Calculated properties

compound & space group & system & theory & remark & result & measured \\
\hline
MoW3S8 & #187 & In substitutional on W (site 2 of 2), 1/12 substitution & r²SCAN+D3(BJ) & doubtful & total spin moment per cell 0.004 Bohr magnetons; largest single-site spin moment (m_max) 0.001 Bohr magnetons & - \\
WP2 & Cmc21 & (010) surface, 11.2 Å film & PBE & - & average nearest-neighbor distance ⟨dNN⟩ 2.291 Å; film thickness t from the outermost nuclear positions 10.22 Å; smallest interatomic separation 2.156 Å & - \\
TiSiO4 (titanium orthosilicate) & #31 & - & SevenNet-0 (machine-learned potential) & - & incompressibility 244 GPa & - \\
ZrHfCSi & #26 & - & r2SCAN & - & mean density of states in a window of roughly ±0.4 eV centred on EF 0.262 states/eV per atom & - \\
SnSi7Ge8 & #119 & neutral Ge-on-Si antisite (site 1 of 2), pure-element reservoirs, 32-atom supercell & r²SCAN+D3(BJ) & doubtful: it includes the strain energy of another functional's geometry & formation energy E_f -0.04 eV & - \\
2H-tin disulfide & #164 & 2D slab, 5 ML & PBE+D3(BJ) & - & conduction-band effective mass 0.38 mₑ & - \\
NbTi2Hf2C5 & #44 & - & PBE & - & calculated band gap 0.00 eV & - \\
GaAl2Sc2YN6 & #5 & - & PBE & - & theoretical density 4.911 g cm⁻³; average nearest-neighbor distance ⟨dNN⟩ 2.102 Å; lattice parameter along the a axis 5.457 Å; b-axis length 9.364 Å; c lattice constant 5.466 Å; β (conventional cell) 110.6 degrees & - \\
NiFeB2(1 0 0) & #31 & 4.6 Å thin film & RPBE & doubtful: it includes the strain energy of another functional's geometry & specific surface energy 2.83 J m⁻² & - \\
SrKCO3F(11-20) & #187 & 5.2 Å thin film & r2SCAN & - & specific surface energy 0.51 J m⁻² & - \\
PbCa3F8 & #221 & S substitutional on F, 1/16 substitution & SevenNet-0 (machine-learned potential) & - & substitutional energy 5.59 eV & - \\
Sn4Pd & #68 & - & PET-OMat-S (machine-learned potential) & - & enthalpy of formation -0.24 eV atom⁻¹ & formation enthalpy -135 kJ/mol \\
body-centered cubic niobium(1 1 0) & - & 14.0 Å thin film & PBEsol & doubtful: it includes the strain energy of another functional's geometry & specific surface energy 2.31 J m⁻² & Nb (Im-3m): mean surface energy 2.1 J/m² (high temperature, near melting point) \\
BiCrO3 (bismuth chromite) & #155 & - & AM05 & - & largest single-site spin moment (m_max) 2.463 Bohr magnetons & BiCrO3 (monoclinic distorted perovskite, C2/c): ordered moment 2.55 μB (powder, for Cr, neutron diffraction) \\
L12 Pd3Co(1 1 1) & - & 6.7 Å thin film & AM05 & - & mean density of states in a window of roughly ±0.2 eV centred on EF 1.573 states/eV per atom; near-EF spin polarization -75.29 %; largest single-site spin moment (m_max) 2.151 Bohr magnetons & - \\
AlSc3N4 & #11 & - & PET-OMat-S+D3(BJ) (machine-learned potential) & - & volume per atom 10.5 A^3/atom & - \\
Al4ZnNi(1 0 0) & #97 & 9.1 Å thin film & MACE-MPA-0 (machine-learned potential) & - & specific surface energy 0.99 J m⁻² & - \\
W4S3Se5 & #156 & neutral missing W atom (site 2 of 4), pure-element reservoirs, 36-atom supercell & PBE & doubtful: it includes the strain energy of another functional's geometry & formation energy E_f 4.77 eV & - \\
AlYN2(11-20) & #156 & 6.9 Å thin film & PBE & - & ionization potential 3.88 eV & - \\
GeSb2Se4(11-20) & #166 & 7.6 Å thin film & PBEsol & - & specific surface energy 0.10 J m⁻² & - \\
NaNbO3 (sodium niobate) & - & (10-11) surface slab, thickness of about 9 Å, with substitution of the outermost O by S & PBE & - & electron affinity 3.55 eV & - \\
B1 magnesium oxide(1 1 0) & - & 9.0 Å thin film & HSE06@PBE & - & calculated direct band gap 3.622 eV & bulk MgO (Fm-3m): band gap 7.7 eV (approximate) \\
zinc blende SiGe & #216 & Ga substitutional on Si, with 6.25% gallium & PBE & - & lattice parameter along the a axis 5.622 Å; ⟨dNN⟩ (dopant site, 4-fold coordination) 2.464 Å; atomic volume change ΔΩ/Ω0 0.506 % & - \\
B2 FeCo(1 1 0) & #221 & 11.9 Å thin film & LDA & doubtful: it includes the strain energy of another functional's geometry & specific surface energy 3.10 J m⁻² & - \\
WMo3S8 & #44 & neutral missing S atom (site 2 of 4), pure-element reservoirs, 24-atom supercell & rev-vdW-DF2 & doubtful: it includes the strain energy of another functional's geometry & formation energy E_f 3.22 eV & - \\
AlSc2N3(10-10) & #164 & 8.1 Å thin film & PW91 & doubtful: it includes the strain energy of another functional's geometry & specific surface energy 2.91 J m⁻² & - \\
Cu6Ni(1 0 0) & #12 & 12.4 Å thin film & EAM (force field) & - & specific surface energy 2.22 J m⁻² & - \\
Tc2NbTa & - & (110) surface slab, thickness of about 9 Å, with substitution of the outermost Ta by Hf & r2SCAN & doubtful & mean density of states in a window of roughly ±0.2 eV centred on EF 0.780 states/eV per atom & - \\
AlNiCo2 & #139 & - & PBE & - & lattice parameter along the a axis 3.550 Å; c lattice constant 7.237 Å; theoretical density 7.410 g cm⁻³; average nearest-neighbor distance ⟨dNN⟩ 2.511 Å; smallest interatomic separation 2.511 Å & - \\
Ge2SnSiO8 & #71 & neutral missing Ge atom, periodic cell with 36 atoms & PBE+D3 & - & calculated widest band gap in the vicinity of the Fermi level 1.619 eV; calculated E_gap (HOMO-LUMO) 0.000 eV & - \\
H4MnO2Cl2 & #12 & Br substitutional on Cl, 1/8 substitution & r2SCAN & not the ground state & lattice parameter along the a axis 7.415 Å; b-axis length 8.688 Å; c lattice constant 3.707 Å; ⟨dNN⟩ (dopant site, 2-fold coordination) 2.271 Å; atomic volume change ΔΩ/Ω0 1.945 % & - \\
LiBGeO4 & #82 & - & SevenNet-l3i5 (machine-learned potential) & - & volume per atom 10.4 A^3/atom & volume 9.99 Å³/atom (diffraction) \\